Computed values

Crystal; Space group; Case; Method; Remark; Result; experiment
GaAlS2Se; Cm; neutral vacant sulfur site (2-fold site), 30-atom supercell, elemental reference states; TM; doubtful: it includes the strain energy of another functional's geometry; energy of formation 2.16 eV; -
1T-TiS2; -; substitutional antimony on the sulfur site, 1 in every 18 substituted; rVV10; -; N(E) within ~0.4 eV of EF 0.404 states/eV per atom; -
Ca4RhAg3; R-3m; neutral native calcium interstitial, 32-atom supercell, elemental reference states; hybrid DFT (HSE06); doubtful: it includes the strain energy of another functional's geometry; energy of formation 2.90 eV; -
Bi2O2Se; C2/c; (1 0 0) facet, 8.3 Å thick layer; hybrid DFT (HSE06); -; theoretical direct gap Eg,dir 2.525 eV; -
Rb2NaZrOF5; I4mm; (1 0 0) facet, 12.3 Å thick layer; GAM; doubtful: it includes the strain energy of another functional's geometry; surface energy γ 0.34 J/m2; -
Pb2HgS3; C2/m; (001) surface, 12.0 Å film; HISS+SOC; -; theoretical direct gap Eg,dir 1.961 eV; -
NaCuZrS3; Cmcm; substitutional silver on the copper site, 1 in every 6 substituted; MS1; -; "theoretical largest gap near EF 0.934 eV; theoretical occupied-unoccupied gap 0.934 eV"; undoped NaCuZrS3 (Cmcm): band gap 1.4 eV (powder, diffuse reflectance)
Cd2Hg3S3Se2; Imm2; (0 1 0) facet, 6.3 Å thick layer; hybrid DFT (HSE06); -; ionization potential (IP) 5.89 eV; -
Mn2Rh3Si; Cmmm; -; DFT (PBEsol); -; "N(E) within ~0.4 eV of EF 0.454 states/eV per atom; spin polarization near EF 39.95 %; largest local magnetic moment (spin contribution) 3.803 Bohr magnetons"; -
Ga6NP5; P3m1; neutral Ga vacancy (site 6 of 6), 48-atom cell, from the pure elements; DFT (r2SCAN); doubtful; energy of formation 4.36 eV; -
FeIr2Rh; I4/mmm; -; r²SCAN+rVV10; -; formation energy -0.08 eV/atom; -
SrRhF6; R-3m; neutral hydrogen at an interstitial site, simulation box of 24 atoms; hybrid DFT (HSE06); -; "N(E) within ~0.4 eV of EF 0.018 states/eV per atom; net spin magnetisation per cell 2 Bohr magnetons; largest local magnetic moment (spin contribution) 0.680 Bohr magnetons"; -